First-principles data

According to OFR2, SnAg2Pd3 (P2/m) has a N(E) within ~0.4 eV of EF of 0.298 states/eV per atom.
At the MACE-MPA-0 (machine-learned potential) level, Zn3CdS3Te (P3m1) (remark: without LO-TO splitting) shows a maximum zone-center phonon frequency (no LO-TO splitting) of 295 cm^-1.
According to HSE06+D3, ordered BeSe0.5S0.5 (Imma) has a volume per atom of 17.5 Å³/atom.
At the DFT-PBEsol level, Ni5Mg (Cmmm) shows a net spin moment of 0.33 μB per atom.
According to PET-OMAD-S (machine-learned potential), GaZnAgTi (P4mm) has a G_Hill of 42.22 GPa, a polycrystalline Young's modulus (Hill) of 112.0 GPa, an elastic stiffness c11 of 154.9 GPa, an elastic stiffness c12 of 71.48 GPa, an elastic stiffness c13 of 94.25 GPa and an elastic stiffness c33 of 137.5 GPa.
At the DFT-HSE06 level, LaN2 (I4/mmm) shows a formation energy from the elements of -0.74 eV per atom.
According to HISS+SOC, BaSrPb4Te6 (C2/m) (-2.4% uniaxial strain along [010]) (remark: doubtful: the step to a band edge, which was taken from another method's bands, may not hold here) has a calculated Eg (direct) of 1.051 eV.
According to MACE-MPA-0 (machine-learned potential), BiLuO4 (P2/c) has a lowest optical phonon frequency at Γ (imaginary shown as negative) of 65.72 cm^-1.
At the DFT-PBEsol level, AlMg2NaTe4 (I-42m) shows a formation energy from the elements of -0.71 eV per atom.
At the DFT-HSE06 level, Al2InNiAu2Ti3 (Amm2) shows a calculated band gap Eg of 0.00 eV.
According to DFT-r2SCAN, Ag4V (C2/m) has a volume per atom of 17.0 Å³/atom.
According to rev-vdW-DF2, InTl2YCl6 (R3) (remark: doubtful: it relaxed to a cell whose proportions differ from the given one's by over 8%) has a calculated band gap Eg of 2.93 eV.
According to SOGGA, In2AuSn2 (P3m1) has a formation energy from the elements of -0.07 eV per atom.
According to DFT-r2SCAN, Zn4AsPN6 (Cm) (biaxially strained by +2% in the (010) plane) has a lowest optical phonon frequency at Γ (imaginary shown as negative) of 123.6 cm^-1, an average high-frequency dielectric constant of 5.473 and a static refractive index n(0) averaged over directions of 2.339.
At the DFT-r2SCAN level, PtTa5 (Cmmm) shows a volume per atom of 17.4 Å³/atom.
According to PET-OMat-S (machine-learned potential), SnAg2Au2Ba2Ge3 (C2) (remark: doubtful: the cell and its end members may not have kept one structure) has an enthalpy of mixing ΔH_mix from the I-4m2 end members BaAuAgGe2 and BaAuAgSn2 of -1.828 meV atom⁻¹.
According to MACE-MPA-0 (machine-learned potential), InNiRhCd (F-43m) has a volume per atom of 16.2 Å³/atom.
At the DFT (LDA) level, AlZnAu2Li (P3m1) shows a formation energy from the elements of -0.40 eV per atom.
Experimentally, unstrained Ga2O3 (β, C2/m) has a smallest direct gap of 4.9 eV (ARPES). At the DSH level, Rh2O3(II)-type Ga2O3 (biaxially strained by -0.5% in the (010) plane) shows a calculated Eg (direct) of 5.702 eV.
At the DFT-HSE06 level, ordered Zn0.25Hg0.75Se (Amm2) shows a calculated band gap Eg of 0.41 eV.
According to DFT-PBEsol, GaIn5As3Sb3 (P3m1) has a formation energy from the elements of -0.10 eV per atom.
At the DFT-r2SCAN level, ZnHg3CdSe5 (Imm2) shows a lowest optical phonon frequency at Γ (imaginary shown as negative) of 15.22 cm^-1.
In experiments on GeO2 (P42/mnm), the volume is 9.26 Å³/atom (diffraction). At the SevenNet-0 (machine-learned potential) level, alpha-cristobalite GeO2 (P41212) shows a volume per atom of 15.8 Å³/atom.
According to DFT (LDA), HfMo5 (P4/mmm) has a N(E) within ~0.2 eV of EF of 0.545 states/eV per atom.
At the DFT-PBEsol level, TiAg2NaF7 (Cm) shows a mean nearest-neighbour (NN) distance of silver for a coordination number of 9 of 2.647 Å and a mean nearest-neighbour (NN) distance of sodium for a coordination number of 9 of 2.590 Å.
According to DFT-HSE06, Heusler Co2MnSi (Fm-3m) (+4.5% (110) biaxial strain, out-of-plane dimension fixed) has a lowest optical phonon frequency at Γ (imaginary shown as negative) of 208.9 cm^-1.
According to TASK, Mg3Zn3S2Se4 (Cm) (+2% uniaxial strain along [010], other dimensions held) has a calculated Eg (direct) of 3.626 eV.
At the DFT-PBEsol level, ordered Mg0.5Cd0.5Cu (I4/mmm) (in the MgAgCu2 lattice) shows a resistivity–mean free path product in the basal plane of 8.753 10⁻¹⁶ Ω m² and a ρ0λ along c of 7.808 10⁻¹⁶ Ω m².
As measured, Cd0.4Zn0.6O (alloy, wurtzite, P63mc) has an optical gap of 2.95 eV (direct, electrodeposited polycrystalline film, optical transmission). At the DFT-HSE06 level, Cd2Zn3O5 (Cm) (+2.4% uniaxial strain along [100], other dimensions held) shows a calculated band gap Eg of 1.60 eV.
At the r2SCAN+rVV10 level, ordered Mg3In0.5Al0.5 (Amm2) shows a volume per atom of 21.4 Å³/atom.
At the MACE-MPA-0 (machine-learned potential) level, ordered SrS0.2Se0.8 (I4/mmm) (P = 2 GPa) shows a volume per atom of 29.3 Å³/atom.
According to DFT-PBEsol, Sn2Rh (Fm-3m) (biaxially strained by +2% in the (001) plane) has a N(E) within ~0.2 eV of EF of 0.396 states/eV per atom, a Fermi-surface average of vF of 8.068 10⁵ m/s, a strain energy per atom of 7.944 meV atom⁻¹ and a mean biaxial stress (tension positive) of 3.085 GPa.